With r²SCAN, we obtain for BaCu$_{5}$CdP$_{2}$ (P4/mmm, no. 123) a calculated density of 6.85 g/cm³, a formation energy ΔE$_{cp}$ relative to the most competing phases of 13 meV/atom, an E$_{coh}$ of 3.65 eV per atom and a density of states at the Fermi energy of 0.20 per eV per atom.
With r²SCAN+D4, we obtain for Hg$_{2}$AlBr$_{4}$ (P$\bar{1}$, no. 2) (species: Hg) an energy to give off solid Hg of 0.02 eV per Hg atom and a weight loss as mercury in the first decomposition step of 13.4 %.
With HSE06, we obtain for Cs2HfTe2Se (Cmc21) a calculated E$_{g}$ of 1.9 eV.
Calculations on MgTiCu$_{2}$ (P4/nmm, no. 129) with r²SCAN yield a net magnetization of 0.0 μ_B/atom.
With r²SCAN, we obtain for CrIr$_{2}$Zn (P6$_{3}$/mmc, no. 194) a calculated E$_{g}$ of 0.0 eV.
Calculations on ordered ZrI$_{0.5}$BrCl$_{1.5}$ (Amm2, no. 38) with HSE06 yield a calculated E$_{g}$ of 1.0 eV.
Calculations on BaLa2Se4 (I-42d) with HSE06 yield a calculated E$_{g}$ (direct) of 2.62 eV.
With r²SCAN+rVV10, we obtain for BiIrS$_{3}$ (R$\bar{3}$, no. 148) a net magnetization of 0.0 μ_B/atom.
Calculations on Na2LiAlH6 (Fm-3m) with r²SCAN yield a calculated E$_{g}$ of 3.4 eV.
Calculations on LuBiF$_{6}$ (P$\bar{6}$, no. 174) with r²SCAN+rVV10 yield a cell volume per atom of 14 Å^3/atom.
With HSE06, we obtain for AgIn$_{2}$AsSe$_{2}$ (I$\bar{4}$m2, no. 119) a calculated E$_{g}$ of 0.5 eV.
Calculations on K2Tl4Cu3Cl10 (Pmm2) with r²SCAN+rVV10 (remark: the magnetic order is undecided) yield a net magnetization of 0.1 μ_B/atom.
Calculations on MnPtAs (Pmmn, no. 59) with r²SCAN yield a ΔE$_{f}$ of -0.4 eV per atom.
Calculations on K$_{2}$NiSb$_{2}$ (Cmcm, no. 63) with r²SCAN yield a cell volume per atom of 31 Å^3/atom.
Calculations on MgMn$_{2}$O$_{4}$ (I4$_{1}$/a, no. 88) with r²SCAN+U yield a calculated E$_{g}$ (direct) of 1.47 eV.
Calculations on BaCoSiO$_{4}$ (I$\bar{4}$, no. 82) with r²SCAN+U yield a calculated density of 4.11 g/cm³.
Calculations on Ag$_{2}$PdBr$_{6}$ (P$\bar{3}$1c, no. 163) with HSE06 yield a calculated E$_{g}$ of 0.8 eV.
Calculations on RbCo$_{2}$F$_{6}$ (F$\bar{4}$3m, no. 216) with r²SCAN+U yield a lowest energy among non-FM spin configurations, referenced to FM of -106 meV per magnetic atom.
Calculations on Pt$_{2}$MnGa (I4/mmm, no. 139) with r²SCAN yield a cell volume per atom of 15 Å^3/atom.
Calculations on Fe$_{2}$Be$_{3}$Ga (R$\bar{3}$m, no. 166) with r²SCAN yield a ΔE$_{f}$ of -0.1 eV per atom.
Calculations on Co$_{3}$V$_{3}$O$_{8}$ (R$\bar{3}$m, no. 166) with r²SCAN yield a calculated density of 5.27 g/cm³, a formation energy ΔE$_{cp}$ relative to the most competing phases of 9 meV/atom, an E$_{coh}$ of 5.67 eV per atom and a density of states at the Fermi energy of 0.46 per eV per atom.
Calculations on NaFeF$_{3}$ (Cmcm, no. 63) with r²SCAN yield a cell volume per atom of 12 Å^3/atom. Measurements on NaFeF3 (Cmcm) find a volume of 11.95 Å³/atom (300 K, diffraction).
With r²SCAN, we obtain for Ca$_{3}$Mn$_{2}$N$_{2}$F$_{4}$ (Immm, no. 71) a maximum local magnetic moment of 3.47 Bohr magnetons, a saturation magnetisation μ_0M_s of 0.00 T and a lowest energy among non-FM spin configurations, referenced to FM of -690 meV per magnetic atom.
Calculations on FeO(OH) (Pca2$_{1}$, no. 29) with r²SCAN+U yield a calculated E$_{g}$ (direct) of 2.39 eV.
Calculations on Zr$_{2}$Co$_{3}$Bi$_{2}$ (P$\bar{4}$m2, no. 115) with r²SCAN yield a calculated density of 10.28 g/cm³, a formation energy ΔE$_{cp}$ relative to the most competing phases of 239 meV/atom, an E$_{coh}$ of 4.42 eV per atom and a density of states at the Fermi energy of 0.28 per eV per atom.
With r²SCAN+U, we obtain for BiFe$_{2}$F$_{3}$ (C2, no. 5) a cell volume per atom of 16 Å^3/atom.
With r²SCANh, we obtain for Sr2ScNbO6 (Fm-3m) a net magnetization of 0.0 μ_B/atom.
Calculations on Mg$_{2}$Ni$_{5}$B$_{4}$ (Fmmm, no. 69) with r²SCAN yield a bulk modulus B of 166 GPa.
Calculations on CaNiV$_{2}$O$_{5}$ (C222$_{1}$, no. 20) with r²SCAN+U yield a lowest energy among non-FM spin configurations, referenced to FM of -4 meV per magnetic atom.
Calculations on EuNiGe (Pnma, no. 62) with r²SCAN yield a shear modulus of elasticity of 21 GPa and an E-modulus of 54 GPa.
With r²SCAN+rVV10, we obtain for CsBe$_{3}$SeI$_{5}$ (P2$_{1}$, no. 4) a ΔE$_{f}$ of -0.9 eV per atom.
Calculations on LiMg$_{2}$AlF$_{8}$ (Cmm2, no. 35) with r²SCAN yield a net magnetization of 0.0 μ_B/atom.